Simulation summary

PBEsol predicts that mercury sulfide (space group P6_3/mmc) has a density of 9.222 g/cm³, a mean distance to the nearest neighbour of 2.758 Å, a lattice constant a of 3.831 Å, a lattice constant c of 6.592 Å and a shortest distance from Hg to another atom of 2.758 Å. In experiments on HgS (phase not stated), the density is 7.73 g/cm³.
r2SCAN predicts that Cu3Au-type Ir3Nb (remark: without LO-TO splitting) has a top optical phonon of 169 cm-1.
PBEsol predicts that wurtzite zinc sulphide (under biaxial strain of -0.8% in the (0001) plane) has a strain normal to the (0001) plane of 0.502 %.
PBE+D3 gives NaInSe2 (space group R-3m) (at 4 GPa) a calculated smallest direct gap of 1.327 eV.
r2SCAN predicts that A15 AuV3 has a density of states within about 0.2 eV of the Fermi level of 1.628 states/eV per atom.
PET-OMat-S (machine-learned potential) predicts that VNb3N4 (space group P-6m2) has a volume of 10.4 Å³/atom.
GW (G₀W₀@PBE) predicts that B4 magnesium selenide (P = 6 GPa) has a calculated band gap of 4.52 eV. Experiment gives MgSe (zincblende, F-43m) at ambient pressure a band gap of 4.0 eV.
PBEsol predicts that wurtzite boron phosphide has a hole mass (harmonic mean over directions) of 0.363 m_e, a shear modulus (Hill average) of 163.7 GPa, a Young's modulus (Hill average) of 371.7 GPa, an elastic constant C11 of 412.6 GPa and an elastic constant C12 of 63.28 GPa. Experiment gives BP (F-43m) a shear modulus of 136 GPa and a Young's modulus of 324 GPa.
PBEsol predicts that antifluorite sodium selenide (P = 3 GPa) has a lowest optical phonon at the zone centre (negative if imaginary) of 190.2 cm⁻¹, a mean lattice thermal conductivity at 300 K of 7.588 W/(m K) and a mean lattice thermal conductivity at 300 K with a single isotope of each element of 7.708 W/(m K).
PBE gives CuLi3 (space group Pm-3m) a volume of 15.4 Å³/atom.
PBEsol predicts that Al2ScN3 (space group I-4m2) has a static permittivity of 10.4.
GFN1-xTB (tight binding) predicts that rock-salt titanium carbide (space group Fm-3m) has a volume of 9.8 Å³/atom. As measured, it has a volume of 10.13 Å³/atom (diffraction).
PBEsol predicts that TaMoN2 (space group Pmm2) has an energy of formation of -0.92 eV/atom.
LDA predicts that Heusler Pd2LiGe has a volume of 13.1 Å³/atom.
optB86b-vdW predicts that B1 strontium sulfide (uniaxial [001] strain of -0.5%) has a calculated smallest direct gap of 2.874 eV. Experimentally, unstrained SrS (NaCl structure, Fm-3m) has a smallest direct gap of 4.83 eV (2 K, at X).
HSE06@PBE gives delafossite silver indium oxide (space group R-3m) (under biaxial strain of +1% in the (0001) plane) a calculated smallest direct gap of 2.551 eV. In the lab, unstrained AgInO2 (3-layer polytype, R-3m) shows a smallest direct gap of 3.0 eV (powder, diffuse reflectance).